Simulation summary

1. In5As2Sb3 (Imm2), -4.5% biaxial strain in the (001) plane, other dimensions held: r2SCAN (remark: without LO-TO splitting) maximum zone-center phonon frequency (no LO-TO splitting) 238 1/cm
2. SrAg2Ga (R-3m): HSE06 (remark: without LO-TO splitting) maximum zone-center phonon frequency (no LO-TO splitting) 164 1/cm
3. MgGeS2 (P63mc): rVV10 (remark: without LO-TO splitting) maximum zone-center phonon frequency (no LO-TO splitting) 375 1/cm
4. ordered HgBr1.5I0.5 (Cm): rVV10 (remark: without LO-TO splitting) maximum zone-center phonon frequency (no LO-TO splitting) 209 1/cm
5. GaAlNP (R3m), ε_biax = -0.5% in the (0001) plane: PBEsol (remark: without LO-TO splitting) maximum zone-center phonon frequency (no LO-TO splitting) 667 1/cm
6. Ti2CuC (P6_3/mmc): SevenNet-l3i5 (machine-learned potential) (remark: without LO-TO splitting) maximum zone-center phonon frequency (no LO-TO splitting) 592 1/cm
7. CSi3 (P-6m2), +2.25% biaxial strain in the (0001) plane, other dimensions held: GFN1-xTB (tight binding) (remark: without LO-TO splitting) maximum zone-center phonon frequency (no LO-TO splitting) 654 1/cm
8. beta-TaNO (P2_1/c), ε_biax = +1.6% in the (010) plane: PBEsol (remark: without LO-TO splitting) maximum zone-center phonon frequency (no LO-TO splitting) 818 1/cm; vs experimental value: unstrained TaNO (P21/c): highest zone-centre phonon = 835 cm⁻¹ (powder, Raman at ambient conditions)